* monoclinic Ti₈Cd₃Cu [C2/m]: PET-MAD-S 1.6 (machine-learned potential) modulus of rigidity (Hill average) 43.47 GPa, modulus of elasticity (Hill average) 114.0 GPa, highest Gamma-point phonon wavenumber of the calculated cell 278.4 cm-1, VRH Poisson's ratio 0.311, isotropic aggregate VP 5.047 km s⁻¹, isotropic aggregate VS 2.641 km s⁻¹
* Mo2WAl3O12 [C2/m]: CHGNet 0.3.0 (machine-learned potential) modulus of rigidity (Hill average) 64.99 GPa, modulus of elasticity (Hill average) 171.2 GPa, highest Gamma-point phonon wavenumber of the calculated cell 768.4 cm-1, VRH Poisson's ratio 0.317, isotropic aggregate VP 6.534 km s⁻¹, isotropic aggregate VS 3.383 km s⁻¹
* tetragonal ordered ZnS₀.₅Te₀.₅ [I4̄2d]: Stillinger-Weber (force field) modulus of rigidity (Hill average) 34.50 GPa, modulus of elasticity (Hill average) 91.88 GPa, elastic stiffness coefficient c11 121.1 GPa, elastic stiffness coefficient c12 68.10 GPa, elastic stiffness coefficient c13 77.36 GPa, elastic stiffness coefficient c33 134.7 GPa
* monoclinic silicon ditelluride [C2/c]: PET-OMat-S+D3(BJ) (machine-learned potential) modulus of rigidity (Hill average) 14.79 GPa, modulus of elasticity (Hill average) 35.82 GPa, VRH Poisson's ratio 0.211
* TiVInC [P63mc]: MACE-MPA-0 (machine-learned potential) modulus of rigidity (Hill average) 75.76 GPa, modulus of elasticity (Hill average) 195.4 GPa, elastic stiffness coefficient c11 243.8 GPa, elastic stiffness coefficient c12 97.94 GPa, elastic stiffness coefficient c13 98.14 GPa, elastic stiffness coefficient c33 326.2 GPa
* trigonal Pd₃AgCu₂ [P3̄m1]: PET-OMAD-S (machine-learned potential) modulus of rigidity (Hill average) 57.76 GPa, modulus of elasticity (Hill average) 155.1 GPa, elastic stiffness coefficient c11 261.2 GPa, elastic stiffness coefficient c12 122.4 GPa, elastic stiffness coefficient c13 107.7 GPa, elastic stiffness coefficient c33 277.3 GPa
* orthorhombic ordered MgTe₀.₂₅S₀.₇₅ [Amm2]: HSE modulus of rigidity (Hill average) 11.59 GPa, modulus of elasticity (Hill average) 32.11 GPa, VRH Poisson's ratio 0.385, isotropic aggregate VP 4.921 km s⁻¹, isotropic aggregate VS 2.129 km s⁻¹, elastic-constant Debye temperature TD 241.5 K
* MgPb3S2Se2 [R3m]: PET-MAD-S 1.6 (machine-learned potential) modulus of rigidity (Hill average) 26.71 GPa, modulus of elasticity (Hill average) 69.10 GPa, elastic stiffness coefficient c11 83.47 GPa, elastic stiffness coefficient c12 37.36 GPa, elastic stiffness coefficient c13 43.14 GPa, elastic stiffness coefficient c33 88.18 GPa
* cubic Na₃SeH [Pm3̄m]: MACE-MPA-0 (machine-learned potential) modulus of rigidity (Hill average) 20.34 GPa, modulus of elasticity (Hill average) 45.69 GPa, elastic stiffness coefficient c11 52.12 GPa, elastic stiffness coefficient c12 4.27 GPa, elastic stiffness coefficient c44 18.24 GPa, VRH Poisson's ratio 0.123
* Ni2SiO4 [Fd-3m]: rigid-ion Morse (force field) modulus of rigidity (Hill average) 109.4 GPa, modulus of elasticity (Hill average) 277.7 GPa, elastic stiffness coefficient c11 329.4 GPa, elastic stiffness coefficient c12 136.6 GPa, elastic stiffness coefficient c44 119.0 GPa, VRH Poisson's ratio 0.270; vs observed: shear modulus 106 GPa (spinel, single crystal, 298 K), C11 366 GPa (single crystal, 293 K, Brillouin spectroscopy), C12 155 GPa (single crystal, 293 K, Brillouin spectroscopy), C44 106 GPa (spinel, single crystal, 298 K); Ni2SiO4 (olivine, Pnma): Poisson's ratio 0.29 (single crystal, 298 K, Hill average of single-crystal constants, Brillouin scattering)
* orthorhombic Rb₂TiSb₂ [Ibam]: GGA-PBEsol modulus of rigidity (Hill average) 6.47 GPa, modulus of elasticity (Hill average) 17.28 GPa, VRH Poisson's ratio 0.335, isotropic aggregate VP 2.590 km s⁻¹, isotropic aggregate VS 1.289 km s⁻¹, elastic-constant Debye temperature TD 126.5 K
* CuAu-type copper indium sulfide: PET-OMAD-S (machine-learned potential) modulus of rigidity (Hill average) 23.48 GPa, modulus of elasticity (Hill average) 63.62 GPa, elastic stiffness coefficient c11 118.3 GPa, elastic stiffness coefficient c12 39.96 GPa, elastic stiffness coefficient c13 62.59 GPa, elastic stiffness coefficient c33 89.72 GPa
* Ag2CuSbSe4 [I-42m]: MACE-MPA-0 (machine-learned potential) modulus of rigidity (Hill average) 10.66 GPa, modulus of elasticity (Hill average) 29.68 GPa, elastic stiffness coefficient c11 52.38 GPa, elastic stiffness coefficient c12 38.95 GPa, elastic stiffness coefficient c13 42.61 GPa, elastic stiffness coefficient c33 62.27 GPa
* tetragonal CoCu₃Al₅ [I4̄m2]: r²SCAN (remark: doubtful) modulus of rigidity (Hill average) 39.36 GPa, modulus of elasticity (Hill average) 104.9 GPa, elastic stiffness coefficient c11 151.5 GPa, elastic stiffness coefficient c12 83.19 GPa, elastic stiffness coefficient c13 80.32 GPa, elastic stiffness coefficient c33 150.6 GPa
* rhombohedral ordered Mg₀.₂₅Zn₀.₇₅Rh [R3̄m]: PET-MAD-S 1.6 (machine-learned potential) modulus of rigidity (Hill average) 73.60 GPa, modulus of elasticity (Hill average) 191.4 GPa, elastic stiffness coefficient c11 273.2 GPa, elastic stiffness coefficient c12 111.7 GPa, elastic stiffness coefficient c13 93.55 GPa, elastic stiffness coefficient c33 291.7 GPa
* tetragonal La₃Fe₂B₂N₃ [I4/mmm]: PET-OMat-S (machine-learned potential) modulus of rigidity (Hill average) 65.93 GPa, modulus of elasticity (Hill average) 170.0 GPa, elastic stiffness coefficient c11 220.9 GPa, elastic stiffness coefficient c12 132.3 GPa, elastic stiffness coefficient c13 75.95 GPa, elastic stiffness coefficient c33 210.2 GPa